At the r2SCAN+rVV10, from the elastic constants level, ZrTi2Ga5 (space group I4/mmm) shows a v_L (polycrystal) of 5.72 km s⁻¹, a polycrystalline transverse sound velocity of 3.40 km s⁻¹ and a Debye temperature θ_D calculated from elastic constants of 443 K.
At the r2SCAN, from the elastic constants level, Nb3Sb (space group Pm-3n) shows a v_L (polycrystal) of 5.73 km s⁻¹, a polycrystalline transverse sound velocity of 3.10 km s⁻¹ and a Debye temperature θ_D calculated from elastic constants of 389 K. Experimentally, it has a Debye temperature of 345 K (by calorimetry).
According to r2SCAN, from the elastic constants, GaBiO4 (space group Cmmm) has a v_L (polycrystal) of 6.00 km s⁻¹, a polycrystalline transverse sound velocity of 3.20 km s⁻¹ and a Debye temperature θ_D calculated from elastic constants of 451 K.
At the r2SCAN, from the elastic constants level, Ca16N8BrF7 (space group P-1) shows a v_L (polycrystal) of 6.35 km s⁻¹, a polycrystalline transverse sound velocity of 3.68 km s⁻¹ and a Debye temperature θ_D calculated from elastic constants of 475 K.